DFT-PBEsol gives Zr3O [P6322] (-1% uniaxial strain along [11-20]) a c of 5.171 Å, a mass per unit volume of 6.921 g cm⁻³, a ⟨d_NN⟩ of 2.243 Å, a shortest center-to-vertex distance in the Zr coordination polyhedron of 2.239 Å, a longest Zr bond length in the first coordination shell of 2.256 Å and a mean transverse strain ε_trans of 0.349 %. In experiments on Zr3O (P6322), a = 5.617, c = 5.185 Å (powder, doped, neutron diffraction).

SevenNet-0 (machine-learned potential) gives ZrTi2PbS6 [P4/mmm] (remark: doubtful: it relaxed to a cell whose proportions differ from the given one's by over 8%) a mean atomic volume of 19.9 Å³/atom.

DFT-r2SCAN gives PtCo3RuSi10 [Imm2] a mean atomic volume of 13.6 Å³/atom.

DFT-PBE predicts that B20 MnSi [P213] has a D(E) averaged from about 0.2 eV below to about 0.2 eV above E_F of 0.611 states/eV per atom, a spin polarization P close to the Fermi level of -53.76 % and a maximum local spin moment of 1.037 Bohr magnetons. When it is measured, the ordered moment is 0.4 μB (B20, for Mn, approximate, low-temperature helical phase).

MACE-MPA-0 (machine-learned potential) predicts that NbScP2 [Pmc21] has a ΔH_f of -0.91 eV per atom.

DFT (LDA) gives VNb3O8 [Cmmm] a net magnetization of 0.19 μB/atom.

SevenNet-l3i5 (machine-learned potential) gives ScBN2 [C2/m] (+1.2% biaxial strain in the (001) plane) a strain energy E_s of 3.664 meV/atom and an average in-plane stress (σ_xx + σ_yy)/2 (tensile > 0) of 4.983 GPa.

DFT-PBEsol predicts that ordered Ga0.5Al0.5As [Cc] has a ΔE vs. Cm order of 0.001 meV/atom.